crystal & space group & system & measured & method & remark & result \\
\hline
PdNi & - & (110) thin film, ~9 Å slab cut parallel to {100} of the cubic parent structure, with Ru occupying the outermost Pd sites & - & DFT (PBEsol) & - & density of states within about 0.2 eV of the Fermi level 1.410 states/eV per atom; spin polarisation near the Fermi level -27.01 %; largest spin moment on one atom 1.578 μB \\
ordered Sn$_{0.5}$Ge$_{0.5}$O$_2$ & P2$_1$/c & - & - & DFT (PBEsol) & - & mean distance from Sn to its 6 nearest neighbours 2.094 Å \\
KO$_4$Cl & - & (001) thin film, approx. thickness 7 Å, S instead of the outermost O & - & DFT (PBE) & - & ionization potential 6.1 eV \\
Li2CrO4 & Cmcm & - & Li2CrO4 (R-3): volume 12.68 Å³/atom (diffraction) & DFT (PBEsol) & - & volume 11 Å³/atom \\
(001) InVO$_3$ surface & Pnma & 10.4 Å thick & - & DFT (PBEsol) & - & work function 3.9 eV \\
(11$\bar{2}$0) B$_2$NP surface & R3m & 5.8 Å thick & - & DFT (PBE) & - & surface energy -0.1 J/m2 \\
Nb & - & (110) film, about 12 Å thick & - & WC & - & density of states within about 0.2 eV of the Fermi level 1.425 states/eV per atom \\
half-Heusler ScNiSb & F$\bar{4}$3m & - & a = 6.076 Å (half-Heusler, MgAgAs type, 300 K, powder X-ray diffraction) & DFT (r2SCAN) & - & lattice constant a 6.077 Å \\
ordered Hf$_{0.25}$Zr$_{0.5}$Ti$_{0.25}$O$_2$ & Cmm2 & neutral missing O atom (site 4 of 4), supercell of 24 atoms & - & DFT (PBEsol) & doubtful: the moment doesn't fit the electron count, so bands are partly filled on this k-mesh & net spin moment of the cell 0.500 μB; largest spin moment on one atom 0.148 μB \\
C40 niobium disilicide & P6$_2$22 & - & formation enthalpy -138 kJ/mol (298 K) & DFT (r2SCAN) & - & formation energy -0.5 eV/atom \\
Fe4Ni & C2/m & (100) surface, 11.5 Å film & - & DFT (PBEsol) & - & surface energy 3.1 J/m2 \\
(100) t-lanthanum orthovanadate surface & - & 7.5 Å thick & - & DFT (r2SCAN) & - & electron affinity 3.8 eV \\
Fe3NiB2 & Fmm2 & (110) surface, 7.2 Å film & - & DFT (PBEsol) & - & work function 4.5 eV \\
(110) LiAgTe surface & F$\bar{4}$3m & 9.2 Å thick & - & DFT (PBEsol) & - & ionization potential 4.4 eV \\
RuCuAl$_4$ & R$\bar{3}$m & - & - & PET-OMat-S (machine-learned potential) & - & bulk modulus 105 GPa \\
LaIrGe$_3$ & I4mm & neutral missing La atom, supercell size: 25 atoms, reference: pure elements & - & TPSS & doubtful: it includes the strain energy of another functional's geometry & formation energy 4.4 eV \\